First-principles data

When ScBN2 [Pna21] is calculated with DFT (PBE), the cell volume per atom is 9 Å³ per atom. When HfO2 [P-3m1] is calculated with PET-OMat-S+D3(BJ) (machine-learned potential), the cell volume per atom is 14 Å³ per atom. In experiments on HfO2 (P21/c), the volume is 11.53 Å³/atom (diffraction). We ran PET-MAD-S 1.6+D3(BJ) (machine-learned potential) on CuNa2CsSe2 [P4mm] and found that its formation energy from the elements is -0.7 eV/atom. We ran DFT (PBE) on SnNi2Au [Amm2] and found that its density ρ is 11.77 g/cm³, its mean NN distance is 2.663 angstrom, its unit-cell edge length a is 4.325 angstrom, its unit-cell parameter b is 5.568 angstrom, its lattice constant c is 10.14 angstrom and its mean distance between the nickel site and the 12 closest atoms is 2.776 angstrom.